| Compound | Symmetry | Case | experimental value | Functional | Remark | Result |
|---|---|---|---|---|---|---|
| FePd7 | I4/mmm | neutral Pd vacancy (next to 2 Fe and 10 Pd), 32-atom cell | - | PBEsol | - | mean outward displacement of first-shell atoms from the defect site -0.046 angstrom; maximum displacement of a host atom from its unrelaxed position 0.107 angstrom |
| Sr2Cu4GeAs3 | P-4m2 | neutral As vacancy (5-fold site), 30-atom cell, from the pure elements | - | HSE06 | doubtful: it includes the strain energy of another functional's geometry | E_form 2.7 eV |
| Mg2CoBr6 | No. 162 | sheet, 1 layer thick | - | r2SCAN+rVV10 | - | mh* (harmonic average over directions) 2.447 m_e; largest atomic spin magnetic moment 2.596 μB |
| ScCrAs2 | No. 166 | (11-20) facet, film thickness 5.6 Å | - | mBEEF | - | magnetic moment per atom 0.8 μB per atom |
| Au3Ag6In2 | C2/m | (100) surface, 8.7 Å film | - | r²SCAN | - | mean nearest-neighbour distance 2.829 angstrom; z_max − z_min of the slab's atomic positions 7.833 angstrom; separation of the closest pair of atoms 2.769 angstrom |
| Sn2Te5 | C2/m | (010) surface, 4.3 Å film | - | PBEsol | - | IP 4.9 eV |
| LaTaN2O | No. 11 | Ge_N defect (4-fold site), substituted fraction x = 1/12 | - | TASK | - | total spin magnetic moment of the cell 1.002 μB; largest atomic spin magnetic moment 0.322 μB |
| TaW2MoSe8 | No. 8 | V_W (q = 0) defect (site 2 of 2), supercell of 24 atoms | - | HSE06+D3(BJ) | - | DOS within ~0.4 eV of EF 0.157 states/eV per atom |
| SrBi2ZrO6 | No. 146 | V_Zr (q = 0) defect, pure-element reservoirs, 40-atom supercell | - | PBEsol | - | E_form 11.7 eV |
| ordered Sn0.5Si0.1Ge0.4 | No. 8 | - | - | HSE06 | - | DOS within ~0.4 eV of EF 0.042 states/eV per atom |
| Ca5MgTe6 | No. 12 | - | - | PBEsol | doubtful | electron effective mass 0.35 m_e |
| SnSi3C2Ge2 | Pm | neutral Si vacancy (site 6 of 6), 32-atom cell, from the pure elements | - | LDA | doubtful: it includes the strain energy of another functional's geometry | E_form 2.9 eV |
| Hf3Si2 | No. 127 | Pt_Si defect, substituted fraction x = 1/12 | - | vdW-DF2 | - | substitutional energy -0.3 eV |
| zircon ScVO4 | - | (110) facet, film thickness 9.6 Å | - | HSE06 | - | mean nearest-neighbour distance 1.760 angstrom; z_max − z_min of the slab's atomic positions 9.095 angstrom; separation of the closest pair of atoms 1.677 angstrom |
| Sn2AgAu3In2Bi2 | No. 156 | - | - | r²SCAN | - | volume 28 Å^3/atom |
| TaNb2Ge6 | No. 21 | Sn_Ta defect, substituted fraction x = 1/4 | - | HISS | - | DOS within ~0.4 eV of EF 0.277 states/eV per atom |
| Ag7Cu2 | No. 12 | V_Ag (q = 0) defect (site 4 of 4), supercell of 27 atoms | - | r²SCAN | - | DOS within ~0.4 eV of EF 0.256 states/eV per atom |
| La6CN2 | No. 2 | - | - | r²SCAN | doubtful: it includes the strain energy of another functional's geometry | formation enthalpy -0.8 eV/atom |
| Nb2Pd | No. 129 | Nb-site vanadium (next to 13 Nb and 1 Pd), substituted fraction x = 1/16 | - | PBEsol | - | DOS within ~0.4 eV of EF 0.834 states/eV per atom |
| LiAuH2 | No. 166 | (11-20) facet, film thickness 11.0 Å | - | PBEsol | - | CBM depth below vacuum 4.0 eV |
| Ta2VO6 | No. 136 | - | - | PBEsol | not the ground state | largest atomic spin magnetic moment 1.952 μB |
| Rh2Au3Zn4 | No. 164 | - | - | PBEsol+DMFT | - | maximum PM-phase persistent d-shell moment 0.033 μB; max. instantaneous d moment 1.027 μB; mass enhancement factor 1.066 |
| Tb2Ni2Sn | No. 127 | (100) facet, film thickness 3.6 Å | - | v2-sregTM | - | electron work function 2.8 eV |
| Cd6S5Se | P2/m | P substituting for Se, 1 in 4 | - | r²SCAN | - | substitutional energy 2.2 eV |
| InAuCuBi | No. 156 | - | - | MS-PBEl | - | computed band gap Eg 0.0 eV |
| Ta | No. 229 | - | volume 18.01 Å³/atom (diffraction) | r²SCAN | - | volume 18 Å^3/atom |
| CdHgSSe | No. 156 | V_Se (q = 0) defect (site 2 of 3), supercell of 36 atoms | - | r²SCAN | - | computed largest eigenvalue gap in the neighborhood of the Fermi level 0.494 eV; computed electronic gap between occupied and empty levels 0.494 eV |
| Cu6As2PS7 | Cc | middle pair | - | HSE06 | doubtful: the run may have ended in a false, metastable or unconverged electronic or spin state | DOS within ~0.4 eV of EF 0.258 states/eV per atom |
| ordered Sn0.4Ge0.6 | No. 12 | Li_i (q = 0) defect, in the germanium-rich limit, using a cell of 30 atoms | - | PET-MAD-S 1.6 (machine-learned potential) | - | E_form -0.3 eV |
| Hf2TaSn2Se10 | No. 12 | V_Se (q = 0) defect (next to 2 Hf and 1 Sn), supercell of 45 atoms | - | PBEsol | doubtful: the cells may differ in a second way, such as a distortion that only some of them made, so their differences needn't come from the stated change | DOS within ~0.4 eV of EF 0.231 states/eV per atom |
| Mn5Ni | No. 189 | - | - | r²SCAN | - | volume 10 Å^3/atom |
| Ni6In2N | P4/mmm | - | - | r²SCAN | - | lattice parameter along the a axis 3.778 angstrom; c 7.534 angstrom |